DFT results

At the r2SCAN+U level, hexagonal Ba4Mo2O12Tc in P6_3mc, No. 186 shows an atomic volume of 14 A^3/atom.
At the r2SCAN meta-GGA level, orthorhombic Mg3O5Sr2 in Pmmn, No. 59 shows a density of 4.29 g/cm³, a formation energy ΔEcp relative to the most competing phases of 70 meV/atom and an atomisation energy per atom of 5.20 eV/atom.
At the r2SCAN meta-GGA level, L12 FeNi3 in Pm-3m shows a bulk modulus K of 210 GPa.
According to r2SCAN meta-GGA, cubic Ba2MoO6Tc in Fm-3m, No. 225 has a G of 92 GPa and a Young's modulus of 237 GPa.
According to r2SCAN meta-GGA, the (10-12) surface of Ti3GaB8 in P6/mmm has a specific surface energy of 2.6 J/m2.
At the HSE06 hybrid DFT level, orthorhombic O3Ti2 in Immm, No. 71 shows a theoretical smallest direct band-gap energy Eg,dir of 1.11 eV.
According to r2SCAN meta-GGA, monoclinic Ga2O3Ta in P2_1/c, No. 14 has a formation energy per atom of -2.0 eV/atom.
According to DFT (PBEsol), cubic CMn3Ta3 in Fd-3m, No. 227 has a magnetic moment per atom of 0.4 Bohr magnetons per atom.
According to r2SCAN meta-GGA, hexagonal FeRu in P6_3/mmc, No. 194 has a G of 104 GPa and a Young's modulus of 271 GPa.
At the r2SCAN+rVV10 level, trigonal As4Cu3W in P-3m1, No. 164 (ISPIN = 1) shows a formation energy per atom of 0.2 eV/atom.
At the r2SCAN meta-GGA level, orthorhombic Cu2O5Se in Fddd, No. 70 shows an atomic volume of 12 A^3/atom.
According to r2SCAN meta-GGA, rhombohedral C2Pm3Sc3Tl2 (01-12) in R-3m, No. 166 has a specific surface energy of 1.1 J/m2.
At the r2SCAN+U level, Co3AuO6 in P21/c (no spin) shows a density of 8.25 g/cm³.
At the r2SCAN+U level, orthorhombic Mg2Mn2O5V in Immm, No. 71 shows a formation energy per atom of -2.4 eV/atom.
At the DFT (PBEsol) level, orthorhombic Co2FeOs in Cmcm, No. 63 shows an atomic volume of 11 A^3/atom.
According to r2SCAN meta-GGA, orthorhombic FeIr3Mn5 (221) in Cmcm, No. 63 has a work function φ of 4.5 eV.
According to r2SCAN meta-GGA, cubic FeGaIr2 (211) in Fm-3m, No. 225 has a specific surface energy of 2.2 J/m2.
According to r2SCAN meta-GGA, cubic AlFe2Mo in Fm-3m, No. 225 has a bulk modulus K of 158 GPa.
At the r2SCAN meta-GGA level, orthorhombic Cd2O5Zn3 in Cmc2_1, No. 36 shows a theoretical smallest direct band-gap energy Eg,dir of 0.51 eV. When Cd0.4Zn0.6O (alloy, wurtzite, P63mc) is measured, the optical gap is 2.95 eV (direct, electrodeposited polycrystalline film, optical transmission).
According to r2SCAN+U, rhombohedral GeMnNi2O6 in R-3, No. 148 has a largest atomic magnetic moment of 2.57 μB, a μ0M of 0.12 T and an energy gain of the FM state over the most stable alternative spin configuration of -42 meV per magnetic atom.
At the r2SCAN+rVV10 level, PbZn(OH)6 in R-3 shows a theoretical smallest direct band-gap energy Eg,dir of 1.86 eV.
At the HSE06+D3 level, La3MoS6 in Pnnm shows a magnetic moment per atom of 0.0 Bohr magnetons per atom.
According to r2SCAN+rVV10, WRh3As5 in Pm has an atomic volume of 17 A^3/atom.
According to r2SCAN meta-GGA, Sr3Nb2As4 in C2/m has a formation energy per atom of -0.9 eV/atom.
At the r2SCAN meta-GGA level, ScMoN2 in R-3m (no spin) shows a theoretical band gap of 0.0 eV.
According to r2SCAN meta-GGA, monoclinic Al3F17Sn2 in C2/m, No. 12 has a weight fraction released as F2 in the first step of 5.9 %.
According to r2SCAN meta-GGA, rhombohedral Cr2MnTe6V in R-3, No. 148 has a bulk modulus K of 41 GPa.
According to r2SCAN meta-GGA, Ni2Bi3 in R-3c has an atomic volume of 22 A^3/atom.
At the r2SCAN meta-GGA level, monoclinic BaRh2Si2 in C2/c, No. 15 shows a magnetic moment per atom of 0.0 Bohr magnetons per atom.
At the DFT (PBEsol) level, rhombohedral Be2MnNb in R-3m, No. 166 shows a magnetic moment per atom of 0.0 Bohr magnetons per atom.
At the r2SCAN+rVV10 level, HfTa2O7 in P21/c shows a density of 9.23 g/cm³, a formation energy ΔEcp relative to the most competing phases of 15 meV/atom and an atomisation energy per atom of 7.67 eV/atom.
According to r2SCAN meta-GGA, tetragonal La2MoO6 in I-42m, No. 121 has an atomic volume of 17 A^3/atom. As measured, La2MoO6 (I-42m) has a volume of 14.85 Å³/atom (diffraction).